* S2Sn (Fd-3m): DFT-HSE06 calculated band gap 1.90 eV [experimental value: S2Sn (P-3m1): band gap 2.28 eV (single crystal, 300 K, indirect, XPS and IPES)]
* ordered InSe0.5S0.5 (R3m): GW (G₀W₀@PBE) calculated band gap 1.17 eV
* CsCl-type AuY, using the YZn cell parameters: DFT-r2SCAN calculated band gap 0.00 eV
* FeSe (P4/nmm), (001) plane strained biaxially by -1.5%: DFT (LDA) (remark: doubtful) calculated band gap 0.00 eV
* ordered In0.75Ga0.25Se (P3m1): rev-vdW-DF2 calculated band gap 0.20 eV
* S2W, 2D slab, ε = +6% along the shortest lattice translation, zero transverse strain: DFT-PBE calculated band gap 0.00 eV
* ScGe2BiSe5 (P3m1), +2% biaxial strain in the (0001) plane: DFT-r2SCAN calculated band gap 0.00 eV
* ordered Ge0.75Si0.25 (P3m1), -1% strain applied along the [0001] axis: DFT-HSE06 calculated band gap 0.54 eV
* CdGe2MgO6 (R3), using the MgCdSn2O6 cell parameters: HSE06@PBE calculated band gap 2.55 eV
* W2MoS5Se, sheet, +1% uniaxial strain along a shortest lattice vector: HSE06@PBE calculated band gap 2.23 eV
* Cd3O8Sn5 (P4mm): HSEsol calculated band gap 0.47 eV
* KLaO6Ti2 (Amm2), under 2 GPa: HSEsol calculated band gap 3.36 eV
* ordered Na0.5Li0.5S (P3m1): DFT-PBEsol calculated band gap 1.14 eV
* Cu2Ga3Al3 (P-4m2), at 10 GPa: DFT-PBE calculated band gap 0.00 eV
* LiS2Y (R-3m): DFT-PBEsol calculated band gap 1.73 eV
* Al2CoRh (P4/mmm), -0.75% strain applied along the [100] axis: DFT-PBEsol calculated band gap 0.00 eV
* Mo2NbO11Ta (R3m): PBEsol+U calculated band gap 2.41 eV
* TaVS5 (P21/m): DFT-PBEsol calculated band gap 0.52 eV
* AuSi4 (Ccce), under 5 GPa: DFT-PBEsol calculated band gap 0.00 eV
* K4P2Zn (R-3m): HSE06@PBE calculated band gap 1.57 eV
* Zr2AgNi (P4/mmm): DFT-PBEsol calculated band gap 0.00 eV
* ordered In0.125Ga0.875Se (P3m1), +2.4% shear deformation between [1-100] and [0001]: HSE06@PBE calculated band gap 1.52 eV
* Nb2P3Ta (P2/m): r2SCAN+rVV10 calculated band gap 0.00 eV
* Ba2HfO6Zr (P4/mmm), under 3 GPa: DFT (LDA) calculated band gap 3.26 eV
* BaZnOS (Cmcm), -3% uniaxial strain along [100]: DFT-HSE06 calculated band gap 3.43 eV [experimental value: unstrained BaZnOS (Cmcm): band gap 3.9 eV (powder, diffuse reflectance)]
* F4K2OTe (Cmcm), under 4.5 GPa: HSE06@PBE calculated band gap 6.38 eV
* ScTaO4 (P-4m2), at 1.5 GPa: DFT-HSE06 calculated band gap 4.06 eV
* SSe3SiSn (P3m1): PBE0 (remark: doubtful: the step to a band edge, which was taken from another method's bands, may not hold here) calculated band gap 1.33 eV
* BaO6SnZr2 (P4/mmm), using the SrSnZr2O6 cell parameters: HSE06@PBE calculated band gap 4.29 eV
* MgZn2O3 (I-4m2), -1.2% biaxial strain in the (001) plane: DFT-PBEsol calculated band gap 1.37 eV [experimental value: MgZn2O3 (alloy, P63mc): band gap 3.99 eV (film, optical transmission)]
* La2ScBiO6 (Fm-3m): rSCAN calculated band gap 0.20 eV
* InBiSe2 (R-3m): DFT-r2SCAN calculated band gap 0.00 eV